Simulation summary

Compound & Space group & System & Functional & Remark & Result & expt. \\
\hline
Sm3NiAl3Si2 & P-62m & (10-10) surface, no spin & DFT-r2SCAN & - & surface energy 1.18 J/m^2 & - \\
tetragonal Sc$_5$RuS$_4$ & I4/m, tetragonal & (310) slab & RPBE & - & RPBE adsorption energy of N -1.49 eV & - \\
orthorhombic Zr$_5$Sb$_3$O & Pnma, orthorhombic & - & DFT-r2SCAN & - & V/N 21.5 A^3/atom & - \\
monoclinic Mn$_5$O$_8$ & C2/m, monoclinic & (110) slab & DFT-r2SCAN & - & surface energy 1.10 J/m^2 & - \\
Mo2ZnSi2 & P4/mbm & - & DFT-r2SCAN & - & magnetic moment per atom 0.00 μB per atom & - \\
orthorhombic YbCoGe$_2$ & Cmcm, orthorhombic & (110) slab & DFT-r2SCAN & on (110), nearest to Ge and Yb & r²SCAN co-adsorption energy of adjacent CH$_4$ fragments 0.82 eV & - \\
orthorhombic Cu$_3$TaSe$_2$S$_2$ & Cmm2, orthorhombic & - & DFT-r2SCAN & - & D$_{calc}$ 5.69 g/cc; ΔE vs. competing phases -2 meV/atom; cohesion energy 4.48 eV per atom & - \\
trigonal Ru$_2$Si$_3$ & P$\bar{3}$m1, trigonal & - & DFT-HSE06 & - & computed energy band gap 0.00 eV & Ru2Si3 (orthorhombic, Pbcn): band gap = 0.7 eV (resistivity vs temperature) \\
AlBeY$_{2}$BO$_{7}$ & P2$_{1}$ & - & an estimate of Ce³⁺'s light (PBEsol ΔSCF and a learned potential's force constants) & - & predicted Stokes shift ΔS of the Ce³⁺ activator 0.17 eV; estimated spectral width of each of the two luminescence bands of trivalent cerium at room temperature 179 meV & - \\
cubic TlBa$_2$NbO$_6$ & Fm$\bar{3}$m, cubic & - & DFT-r2SCAN & - & D$_{calc}$ 7.40 g/cc; ΔE vs. competing phases -25 meV/atom; cohesion energy 5.56 eV per atom & - \\
SnHgLi$_2$Te$_4$ & I$\bar{4}$2m & - & r2SCAN+rVV10 & - & magnetic moment per atom 0.00 μB per atom & - \\
BaCdSiTe4 & Ama2 & - & r2SCAN+rVV10 & - & ΔE$_f$ -0.82 eV per atom & - \\
hexagonal Tc$_{36}$C$_{17}$O & P$\bar{6}$m2, hexagonal & ISPIN = 1 & DFT-r2SCAN & - & D$_{calc}$ 10.21 g/cc; cohesion energy 6.74 eV per atom; density of states at the Fermi energy 0.30 per eV per atom & - \\
half-Heusler TiPtSn & - & - & r2SCAN+rVV10 & - & D$_{calc}$ 10.23 g/cc; ΔE vs. competing phases -244 meV/atom; cohesion energy 5.77 eV per atom & - \\
PdGaTe4 & P2/m & - & r2SCAN+rVV10 & - & D$_{calc}$ 7.49 g/cc; ΔE vs. competing phases 69 meV/atom; cohesion energy 3.18 eV per atom; density of states at the Fermi energy 0.34 per eV per atom & - \\
trigonal Y$_6$In$_2$HfN$_9$ & P$\bar{3}$1m, trigonal & - & DFT-r2SCAN & - & ΔE$_f$ -1.49 eV per atom & - \\